Simulation summary

compound; symmetry; functional; birefringence Δn at 589 nm; real part of the complex refractive index at 589 nm; theoretical blueshift of the optical absorption onset from the electronic band gap [eV]; observed
β-Ga2O3; C2/m; an independent-particle absorption spectrum (r2SCAN+rVV10, shifted to HSE06's gap); 0.021; 1.89; 0.10; refractive index = 1.95 (β, at 800 nm, approximate, anisotropy very small)
cubic perovskite AgMgF3; -; an independent-particle absorption spectrum (r2SCAN, shifted to HSE06's gap); 0.000; 1.58; 0.95; -
W3P2Se6F6; #150; an independent-particle absorption spectrum (r2SCAN+rVV10, shifted to HSE06's gap); 1.384; 3.30; 0.00; -
K2SrZn2O4; #12; an independent-particle absorption spectrum (r2SCAN, shifted to HSE06's gap); 0.111; 1.80; 0.08; -
WSi2P4; P63/mmc; an independent-particle absorption spectrum (r2SCAN+rVV10, shifted to HSE06's gap); 0.015; 3.62; 0.00; -
TiTa2O7; Cm; an independent-particle absorption spectrum (r2SCAN, shifted to HSE06's gap); 0.056; 2.17; 0.16; TiTa2O7 (alloy, C2/m): refractive index = 2.29 (at 589 nm, spectroscopic ellipsometry)
Hg3ZrSe2Cl6; #14; an independent-particle absorption spectrum (r2SCAN+rVV10, shifted to HSE06's gap); 0.129; 2.30; 0.24; -
ScGaOBr2; #63; an independent-particle absorption spectrum (r2SCAN+rVV10, shifted to HSE06's gap); 0.050; 2.28; 0.27; -